AlPt2 [Pnma, #62]
functional: r2SCAN
lattice constant a: 5.418 Å
lattice constant b: 4.070 Å
lattice constant c: 7.941 Å
density: 15.82 g/cm³
mean distance to the nearest neighbour: 2.549 Å
mean distance from Pt to its 13 nearest neighbours: 2.804 Å

AgHfPt6 [P4/mmm, #123], neutral Ag-on-Hf antisite defect (Ag_Hf), 32-atom supercell, referenced to the pure elements
functional: PBEsol
defect formation energy: 4.85 eV

HfS6Se2Sn3 [C2/m, #12]
functional: N12
computed widest gap near the Fermi level: 0.453 eV
computed gap between filled and empty levels: 0.453 eV

FeSb2 [Pnnm], (010) surface, 6.4 Å film
functional: PBEsol
work function: 4.68 eV

KLaNaNbO5 [P4/nmm, #129]
functional: SevenNet-l3i5+D3(BJ) (machine-learned potential)
volume: 15.5 Å³/atom
lab value: volume 15.55 Å³/atom (diffraction)

Pb3S2Se [P2_1/m, #11], (010) face, 8.4 Å slab
functional: LDA
electron affinity: 3.63 eV

GaAl2As3 [P63mc], (10-10) surface, 3.5 Å film
functional: r2SCAN
electron affinity: 3.24 eV

B2Ba2MgS6 [C2/m, #12], (100) face, 9.9 Å slab
functional: PBEsol
surface energy: 0.46 J/m2

In2PdY6 [P-62m, #189], Zr substituting for Y (Zr_Y) (14-fold site), 1/18 substitution
functional: r2SCAN+SOC
substitution energy: 0.44 eV

Y3Sc4N7 [R-3m], neutral Sc vacancy (site 2 of 2), 42-atom cell
functional: r2SCAN
remark: doubtful: the moment doesn't fit the electron count, so bands are partly filled on this k-mesh
net spin moment of the cell: 2.125 μB
largest spin moment on one atom: 0.291 μB

Ga3RhY2 [P6_3/mmc, #194], (10-10) face, 14.2 Å slab
functional: r2SCAN+rVV10
work function: 3.14 eV

strontium stannate (SrSnO3) [C222_1, #20], neutral vacancy on the O sublattice (V_O) (site 3 of 4), supercell of 40 atoms
functional: DD-r2SCANH
computed widest gap near the Fermi level: 2.628 eV
computed gap between filled and empty levels: 2.628 eV
lab value: undoped SrSnO3 (Pnma): band gap 3.93 eV

LaBiO4 [C2/c]
functional: PBEsol
median energy of the optical transitions: 6.169 eV

MgO3V [Cmcm, #63], Co substituting for Mg (Co_Mg), 1/6 substitution
functional: PBEsol
remark: doubtful: the moment doesn't fit the electron count, so bands are partly filled on this k-mesh
net spin moment of the cell: 8.281 μB
largest spin moment on one atom: 2.195 μB

Cs4Re6Se13 [C2/c, #15], Os substituting for Re (Os_Re) (site 2 of 3), 1/12 substitution
functional: HSE06
computed widest gap near the Fermi level: 1.018 eV
computed gap between filled and empty levels: 1.018 eV
net spin moment of the cell: 1 μB
largest spin moment on one atom: 0.265 μB

chalcopyrite-ordered GaAs0.5Sb0.5, (110) face, 4.2 Å slab
functional: HSE06
surface energy: 0.46 J/m2

AlAsIn3P3 [Cm, #8], neutral vacancy on the As sublattice (V_As) (site 2 of 2), supercell of 32 atoms
functional: HSE06
computed widest gap near the Fermi level: 0.817 eV
computed gap between filled and empty levels: 0.000 eV

InLaPd [P-62m, #189]
functional: PBEsol
density of states within about 0.2 eV of the Fermi level: 0.795 states/eV per atom

GdFeO3-type lanthanum titanium trioxide, Se substituting for O (Se_O) (4-fold site), 1/24 substitution
functional: HSE06
remark: doubtful: it includes the strain energy of another functional's geometry
substitution energy: 5.21 eV

As3In6P2Sb [P1, #1], neutral vacancy on the In sublattice (V_In) (site 6 of 6), 24-atom supercell, referenced to the pure elements
functional: HSE06
remark: doubtful: it includes the strain energy of another functional's geometry
defect formation energy: 4.19 eV

ordered Sc2S0.5Te2.5 [C2/m, #12], (010) face, 7.8 Å slab
functional: LDA
remark: doubtful: it includes the strain energy of another functional's geometry
surface energy: 0.65 J/m2

HSe2Ta [R3m, #160]
functional: LAK
computed band gap: 2.11 eV

Al6IrNb4Rh [P-3m1, #164]
functional: MS-B86bl
volume: 15.5 Å³/atom

BaInMgSr [F-43m, #216], (110) face, 11.7 Å slab
functional: HSE06
density of states within about 0.2 eV of the Fermi level: 0.514 states/eV per atom

LiRb2S4V [Fddd, #70], (010) face, 13.0 Å slab
functional: HISS
computed smallest direct gap: 2.703 eV

Au3Pd4Y [Pmma, #51]
functional: r2SCAN+rVV10+SOC
density of states within about 0.4 eV of the Fermi level: 0.323 states/eV per atom

S6TiZr2, neutral vacancy on the Zr sublattice (V_Zr) in a sheet, supercell of 27 atoms
functional: PBEsol
remark: doubtful
ionization energy: 6.40 eV

AlMg6O8 [Fm-3m, #225]
functional: r2SCAN
density of states within about 0.4 eV of the Fermi level: 0.566 states/eV per atom

NbSe8TaW2 [P3m1, #156], neutral vacancy on the Se sublattice (V_Se) (site 1 of 8), supercell of 36 atoms
functional: HSE06
density of states within about 0.4 eV of the Fermi level: 0.250 states/eV per atom

Ca5TaN4F2 [Amm2], neutral N interstitial, 36-atom cell, from the pure elements
functional: PBEsol
remark: doubtful: a missing or small moment may come from starting with too little spin, or none
defect formation energy: -2.51 eV

MoNbS2Se2 [P-6m2, #187], neutral vacancy on the Se sublattice (V_Se), supercell of 24 atoms
functional: r2SCAN+D3(BJ)
mean outward shift of the defect site's first shell of neighbours: -0.043 Å

La2MgO6Si [I4/m, #87], (100) face, 5.4 Å slab
functional: PBEsol
surface energy: 1.12 J/m2